monoclinic hafnium molybdenum antimonide HfMoSb4 (Cm); r²SCAN; lattice constant a: 10.31 Å; lattice constant b: 3.669 Å; lattice constant c: 8.439 Å; density: 9.118 g/cm³; mean distance to the nearest neighbour: 2.857 Å; β of the conventional cell: 119.7 °
BaMgAg (Pnma), Li substituting for Mg, 1 in 8; r²SCAN; lattice constant a: 8.212 Å; lattice constant b: 4.746 Å; lattice constant c: 9.538 Å; change in volume per atom: 0.609 %
tetragonal InTe (indium monotelluride) (I4/mcm), gadolinium at the indium position (4-fold site), 1 in 16; PBEsol; lattice constant a: 8.277 Å; lattice constant c: 7.150 Å; mean distance from the doped site to its 4 nearest neighbours: 2.971 Å; change in volume per atom: 0.318 %
cubic Mn3Si (trimanganese silicide) (Fm-3m), iridium at the manganese position (next to 8 Mn), 8.33% Ir; PBEsol (remark: doubtful); lattice constant a: 5.608 Å; mean distance from the doped site to its 8 nearest neighbours: 2.458 Å; change in volume per atom: 2.361 %
BiSnSbTe4, germanium at the bismuth position in a sheet, 1 in 4; r²SCAN; lattice constant a: 4.327 Å; lattice constant b: 7.541 Å; height between the outermost atoms: 11.22 Å; mean distance from the doped site to its 6 nearest neighbours: 3.061 Å; change in area per atom: -2.187 %
tetragonal yttrium nickel iridium germanide Y2Ni3IrGe4 (P-4m2); r²SCAN; lattice constant a: 4.038 Å; lattice constant c: 9.875 Å
LaY4In5 (P4/mmm), Zr substituting for Y (site 1 of 2), 1 in 16; r²SCAN; lattice constant a: 3.755 Å; lattice constant c: 19.19 Å; mean distance from the doped site to its 8 nearest neighbours: 3.138 Å; change in volume per atom: -0.972 %
Cs2ThBrI5 (I4mm); r²SCAN; lattice constant a: 8.604 Å; lattice constant c: 11.84 Å
monoclinic intermetallic Ca2Au9Sn (C2/m); r²SCAN (remark: doubtful: the cell's symmetry or starting geometry may have kept it from a lower structure); lattice constant a: 9.717 Å; lattice constant b: 5.615 Å; lattice constant c: 9.709 Å
SbScO3 (R3m); HSE06; lattice constant a: 5.854 Å; lattice constant c: 7.519 Å; density: 4.794 g/cm³; mean distance to the nearest neighbour: 2.008 Å; mean distance from Sc to its 6 nearest neighbours: 2.144 Å
Y2FeAl4Ge2 (I4/mmm); r²SCAN; lattice constant a: 4.122 Å; lattice constant c: 19.59 Å [observed: a = 4.138 Å (polycrystal, powder XRD)]
monoclinic SnWS2Te2 (Cm), arsenic at the tellurium position (9-fold site), 1 in 12; r²SCAN+rVV10 (remark: doubtful: the cells may differ in a second way, such as a distortion that only some of them made, so their differences needn't come from the stated change); lattice constant a: 13.33 Å; lattice constant b: 3.413 Å; lattice constant c: 6.810 Å; change in volume per atom: -0.058 %
tetragonal ordered Zr0.75Ti0.25O2 (I-42m); r²SCAN; lattice constant a: 5.046 Å; lattice constant c: 10.46 Å
KInBr3 (P-3), Ca substituting for K (9-fold site), 1 in 8; HSE06; lattice constant a: 8.661 Å; lattice constant c: 10.97 Å; mean distance from the doped site to its 9 nearest neighbours: 3.269 Å; change in volume per atom: -0.831 %
orthorhombic ordered Ga0.75Al0.25As0.5Sb0.5 (Amm2), germanium at the arsenic position (next to 2 Al and 2 Ga), 25% Ge; r²SCAN; lattice constant a: 4.181 Å; lattice constant b: 8.348 Å; lattice constant c: 11.85 Å; mean distance from the doped site to its 4 nearest neighbours: 2.455 Å; change in volume per atom: 0.146 %
triclinic V2Lu2SeO7 (P1), far pair; r²SCAN; lattice constant a: 6.967 Å; lattice constant b: 6.743 Å; lattice constant c: 7.633 Å; shortest distance between the two Se atoms: 4.304 Å
orthorhombic lanthanum rhodium cobalt arsenide La2RhCo3As4 (C222); r²SCAN; lattice constant a: 6.010 Å; lattice constant b: 6.015 Å; lattice constant c: 9.488 Å
intermetallic WRh, (110)-oriented film, about 8 Å thick ({100} on the underlying cubic axes); PBEsol; lattice constant a: 3.864 Å; lattice constant b: 3.886 Å; mean distance to the nearest neighbour: 2.623 Å; height between the outermost atoms: 5.652 Å
trigonal strontium yttrium sulfide Sr2YS3 (P-3m1); r²SCAN; lattice constant a: 4.103 Å; lattice constant c: 10.26 Å
La2Au (Pnma), Ag substituting for Au, 1 in 8; r²SCAN; lattice constant a: 7.466 Å; lattice constant b: 5.197 Å; lattice constant c: 9.493 Å; mean distance from the doped site to its 7 nearest neighbours: 3.203 Å; change in volume per atom: 0.295 %
tetragonal strontium aluminum silicide SrAl3Si (I4mm), zinc at the silicon position, 1 in 5; r²SCAN; lattice constant a: 4.435 Å; lattice constant c: 10.75 Å; mean distance from the doped site to its 5 nearest neighbours: 2.584 Å; change in volume per atom: -0.245 %
hexagonal gallium aluminum phosphide GaAl2P3 (P6_3mc), tellurium at the phosphorus position (next to 4 Al), 1 in 18; r²SCAN; lattice constant a: 3.880 Å; lattice constant c: 19.18 Å; mean distance from the doped site to its 4 nearest neighbours: 2.665 Å; change in volume per atom: 2.111 %
trigonal ordered ZrSnS3.5Se0.5 (P3m1), bromine at the sulfur position (site 5 of 7), 3.57% Br; r²SCAN+D3(BJ); lattice constant a: 3.686 Å; lattice constant c: 23.82 Å; mean distance from the doped site to its 3 nearest neighbours: 2.804 Å; change in volume per atom: 0.385 %
Pb3Ti2SnO9 (Pmm2); r²SCAN; lattice constant a: 3.967 Å; lattice constant b: 11.83 Å; lattice constant c: 4.192 Å